Computed values

GGA-PBEsol gives In4PAsBiSb in Pm a theoretical band gap of 0.0 eV.
GGA-PBEsol predicts that Ag1 Cu2 I4 in P-42m has a density of states N(E) averaged over approximately E_F ± 0.4 eV of 0.709 states/eV per atom.
r2SCAN+SOC predicts that Cl1 F3 Pd1 Rb2 in Amm2 (remark: doubtful) has a directionally averaged hole effective mass (harmonic mean) of 2.594 m_e.
Experimentally, bulk Sb2SeTe2 (alloy, R-3m) has a band gap of 0.42 eV (98 K, FTIR). r2SCAN+D3(BJ) gives a sheet of Sb2SeTe2 in C2/m (2 layers) a theoretical min. direct gap of 0.408 eV.
r2SCAN meta-GGA gives a neutral Zr vacancy (3-fold site) in Zr4InN2 in Cmcm (28-atom cell) a density of states N(E) averaged over approximately E_F ± 0.4 eV of 0.384 states/eV per atom.
GGA-PBEsol gives a neutral V(O) center in Ba1 Li2 O4 Ti1 in I-42m (32-atom cell, from the pure elements) a formation enthalpy of 6.1 eV.
GGA-PBEsol gives Zr4RuAlC2 in P-6m2 (remark: without LO-TO splitting) a top zone-centre optical mode of 558 cm-1.
BLYP predicts that a (10-10) slab of Mg1 N1 Sc2 in P6_3/mmc (13.9 Å film) has a workfunction of 2.9 eV.